Simulation summary

According to PET-OMat-S (machine-learned potential), Sn₃C (tin carbide) (P3m1, No. 156) has a volume of 24 Å3/atom.
At the GGA-PBE level, NbO₂ (niobium oxide) (C2/m, No. 12) (+2.25% (001) biaxial strain) (remark: doubtful: the average over energy may be far from the value at the Fermi level itself, and can even change the other way) shows a DOS within ~0.4 eV of EF of 0.320 states/eV per atom.
At the LDA (VWN) level, Sn2FeH6 (Fm-3m) (on the lattice of Pb2FeH6) shows a calculated minimum direct band gap of 0.191 eV.
At the PW91 level, dyscrasite (Ag₃Sb) (Pmm2, No. 25) (biaxially strained by +2% in the (100) plane, cell otherwise fixed) (remark: doubtful) shows an average electron speed at the Fermi level of 8.162 10⁵ m/s.
According to PET-OMat-S (machine-learned potential), CaNdV2O5 (P4/mmm) has a G_VRH of 38.52 GPa, a VRH-averaged elastic modulus E of 105.1 GPa, a C11 of 208.1 GPa, a C12 of 168.9 GPa, a C13 of 72.58 GPa and a C33 of 165.0 GPa.
At the PBE0@PBE level, Mg₂CdZnSe₄ (magnesium cadmium zinc selenide) (Pm, No. 6) (uniaxially strained by +2% along [100]) shows a calculated minimum direct band gap of 3.019 eV.
At the LDA level, Ga₃N₂Sb (P3m1, No. 156) (+2.25% (0001) biaxial strain) (remark: doubtful: the k-mesh, or the interpolation on it, may be too coarse) shows a DOS within ~0.2 eV of EF of 0.187 states/eV per atom.
At the GGA-PBE level, TcN (P63/mmc) (+2.4% biaxial strain in the (0001) plane) shows an a of 2.874 angstrom, a c-axis length of 5.547 angstrom, a density of 9.367 g/cc, an average nearest-neighbor distance of 2.162 angstrom, a d_min(Tc–first shell) of 2.162 angstrom and a distance from technetium to the furthest atom in its first coordination sphere of 2.162 angstrom.
According to MACE-MPA-0 (machine-learned potential), FePI (Pmn2₁, No. 31) (remark: doubtful: it relaxed to a cell whose proportions differ from the given one's by over 8%) has a volume of 20 Å3/atom.
According to TPSS, the Ag-Cu compound Ag₂Cu₃ (R-3m, No. 166) (sheared by +1.12% between the [1-100] and [0001] axes) has a DOS within ~0.2 eV of EF of 0.285 states/eV per atom.
According to GFN1-xTB (tight binding), CuAu-ordered GaAs₀.₅P₀.₅ (+1% (001) biaxial strain) has a strain energy of 1.324 meV/atom and a mean biaxial stress (tension positive) of 0.912 GPa.
At the PET-OMat-S+D3(BJ) (machine-learned potential) level, AlIn₂N₃ (aluminum indium nitride) (P-3m1, No. 164) shows a softest optical mode frequency at q = 0 (negative if unstable) of 112.4 cm⁻¹.
At the HSE06@PBE level, KLiO (potassium lithium oxide) (P6₃/mmc, No. 194) shows a calculated bandgap energy of 4.1 eV.
According to PET-OMat-S (machine-learned potential), WNb₃O₈ (tungsten niobium oxide) (Pmmm, No. 47) has a softest optical mode frequency at q = 0 (negative if unstable) of 55.03 cm⁻¹.
According to PET-MAD-S 1.6 (machine-learned potential), SrCd2As2 (P-3m1) has a softest optical mode frequency at q = 0 (negative if unstable) of 61.69 cm⁻¹.
At the GGA-PBE level, MnP-type PdGe (Pnma, No. 62) (uniaxially strained by -1% along [100]) shows a distance from germanium to the furthest atom in its first coordination sphere of 2.975 angstrom and a mean transverse strain ε_trans of 0.423 %.
According to r²SCAN, TiN (Fm-3m) (on the lattice of ZrN) has a DOS within ~0.2 eV of EF of 0.597 states/eV per atom, an average electron speed at the Fermi level of 5.394 10⁵ m/s, a G_VRH of 83.33 GPa, a VRH-averaged elastic modulus E of 189.8 GPa, a C11 of 143.3 GPa and a C12 of 59.67 GPa. Measurements on unstrained TiN (NaCl type, Fm-3m) find a Young's modulus of 390 GPa. Measurements on unstrained TiN (cubic, Fm-3m) find a shear modulus of 192 GPa.
At the WC level, the Ta-Ru-Rh-Co compound TaRuRhCo (Pmmm, No. 47) shows a DOS within ~0.2 eV of EF of 0.949 states/eV per atom and an average electron speed at the Fermi level of 3.698 10⁵ m/s.
At the rigid-ion Morse (force field) level, MnZrO₃ (manganese zirconium oxide) (R-3, No. 148) shows a volume of 13 Å3/atom.
According to GGA-PBEsol, ε-Fe has a DOS within ~0.2 eV of EF of 1.191 states/eV per atom.
According to r2SCAN+D3(BJ)-ATM, ZnO (zinc oxide) (uniaxially strained by -0.8% along [1-100]) has a volume of 12 Å3/atom. In experiments on unstrained ZnO (P63mc), the volume is 11.90 Å³/atom (293 K, diffraction).
At the r²SCAN level, RhGe (rhodium germanide) (Pnma, No. 62) (uniaxially strained by +0.8% along [100]) shows an a of 5.705 angstrom, a unit cell dimension b of 3.294 angstrom, a c-axis length of 6.439 angstrom, a density of 9.635 g/cc, an average nearest-neighbor distance of 2.476 angstrom and a d_min(Ge–first shell) of 2.476 angstrom. In experiments on RhGe (Pnma), a = 5.7, b = 3.25, c = 6.48 Å (diffraction, on the paper's own axes). In experiments on unstrained RhGe (Pnma), the density is 9.7 g/cm³ (calculated from X-ray cell).
At the GGA-PBE level, Co (Fm-3m, No. 225) (ferromagnetic order) shows a DOS within ~0.4 eV of EF of 1.119 states/eV per atom, a degree of spin polarisation around EF of -62.09 % and a maximum spin magnetic moment on a single atom of 1.680 μ_B. Measurements on Co (cubic close-packed (fcc), nanocrystalline, Fm-3m) find an ordered moment of 1.8 μB (film, 21.6 nm, for Co, 300 K, SQUID magnetometry).
According to GGA-PBEsol, ordered W₀.₅Mo₀.₅O₃ (P4/mmm, No. 123) (P4/mmm site ordering, fraction of unlike pairs = 67%) has a configurational energy (Fm-3m ordering taken as zero) of -0.250 meV/atom.
At the PET-MAD-S 1.6+D3(BJ) (machine-learned potential) level, Al₃Ga₃WO₁₂ (aluminum gallium tungsten oxide) (R3, No. 146) shows a bulk modulus of 228 GPa.
At the GGA-PBEsol level, Tl2Te5 (I4/m) (remark: doubtful) shows a C44 of 5.18 GPa, a Hill-averaged Poisson ratio of 0.269, an isotropic aggregate VP of 2.091 km/s, a transverse wave speed cT in a polycrystalline solid of 1.175 km/s and a ΘD (elastic) of 120.7 K.
According to RPBE, a sheet of WMoS4 (+0.75% biaxial strain in its plane) has an electron affinity (EA) of 4.1 eV.
According to HSE06@PBE, HfSi₂O₆ (C2, No. 5) has a calculated bandgap energy of 6.7 eV.
According to GGA-PBEsol, Zn₃P₂ (zinc phosphide) (Pn-3m, No. 224) has a volume of 18 Å3/atom. In experiments on Zn3P2 (P42/nmc), the volume is 18.59 Å³/atom (diffraction).
At the SevenNet-0 (machine-learned potential) level, Sc₂InGaO₆ (scandium indium gallium oxide) (P-6m2, No. 187) shows a softest optical mode frequency at q = 0 (negative if unstable) of -115.0 cm⁻¹.
At the LDA level, La₂GaAlO₆ (lanthanum gallium aluminum oxide) (C2/m, No. 12) (+0.5% (001) biaxial strain) shows an a of 9.339 angstrom, a unit cell dimension b of 5.386 angstrom, a c-axis length of 5.405 angstrom, a density of 7.080 g/cc, an average nearest-neighbor distance of 1.996 angstrom and a d_min(Al–first shell) of 1.888 angstrom.
At the LDA level, alumotantite (AlTaO₄) (remark: doubtful: the k-points may have missed a band edge, or a crossing of bands) shows a calculated bandgap energy of 3.2 eV.